DFT results

formula  space group  case  method  calculated bandgap [eV]  measured
Cl9 Cu2 Rb3  C2/c, no. 15  -  HSE06  1.84  -
Ba1 Cu2 Te2  I4/mmm, no. 139  -  r2SCAN+rVV10  0.34  -
S4 Sn1 Te1  P$\bar{3}$m1, no. 164  -  HSE06  1.06  -
Pd1 Si6  Cmcm, no. 63  -  r2SCAN  0.00  -
β-TeO$_{3}$  -  -  DD-r2SCANH with spin-orbit coupling  3.74  band gap = 3.25 eV (VF3-type rhombohedral (phase I, beta-TeO3), powder)
Tl2InTaS5  Cc  -  r2SCAN  1.36  -
Sc2 Si1  P2/c, no. 13  -  r2SCAN  0.00  -
NaUTaO6  Pnma  -  r2SCANh  3.05  -
Mo2 O7 W1  Pc, no. 7  -  r2SCAN+rVV10  0.00  -
Ag2 Ga1 Zr1  Cmcm, no. 63  treated as non-magnetic  r2SCAN  0.00  -
B2 Co1 Os4 Sc2 W1  P4/mbm, no. 127  treated as non-magnetic  r2SCAN  0.00  -
Mg2 S5 V3  P$\bar{3}$m1, no. 164  -  HSE06  2.93  -
CsSnAs  P63mc  -  r2SCAN  0.51  -
Na4 S1 Se4 W1  P$\bar{1}$, no. 2  -  r2SCAN  1.13  -
Ge2 N2 O1  Pnnm, no. 58  -  HSE06  4.04  -
Mo1 S4 Sb1  P$\bar{1}$, no. 2  treated as non-magnetic  r2SCAN+rVV10  1.00  -